First-principles data

Experiment gives Fe0.6Ni0.4 (alloy, Fm-3m) an ordered moment of 2.44 μB (polycrystal, for Fe, 298 K, disordered, neutron scattering). We ran r²SCAN on Fe3Ni2 intermetallic (R-3m) and found that its mean density of states in a window of roughly ±0.2 eV centred on EF is 0.917 states/eV per atom, its spin polarisation near the Fermi level is -70.17 % and its maximum local spin moment is 2.908 Bohr magnetons.

We ran HSE06 on a (110) slab of zinc blende SiGe (F-43m) (9.9 Å film, hydrogen-capped) and found that its ionization potential (IP) is 4.96 eV.

We ran LDA on a neutral Al-on-Y antisite defect in yttrium aluminum silicide (YAlSi) (Cmcm) (36-atom cell, from the pure elements) (remark: doubtful: it includes the strain energy of another functional's geometry) and found that its ΔEf is 3.36 eV.

When Cu2O (Pn-3m) is measured, the band gap is 2.17 eV (cuprite, single crystal, 1.2 K, optical absorption). When red copper oxide (Pn-3m) is calculated with LDA, the calculated min. direct gap is 0.732 eV.

When rubidium lead chloride (Rb4PbCl6) (R-3c) is calculated with PET-MAD-S 1.6+D3(BJ) (machine-learned potential), the bulk modulus K is 17 GPa.

When WPt (P4/mmm) is calculated with optB88-vdW, the mean density of states in a window of roughly ±0.2 eV centred on EF is 0.736 states/eV per atom and the avg. Fermi velocity vF is 4.552 10⁵ m/s.

When a (010) slab of Al2GeSiO7 (Cm) (3.9 Å film) is calculated with rigid-ion Morse (force field), the surface energy per unit area is 2.70 J/m².

We ran PBE+D3(BJ) on a sheet of GaS (R-3m) (1 layer) and found that its cleavage energy Ecl is 0.30 J/m².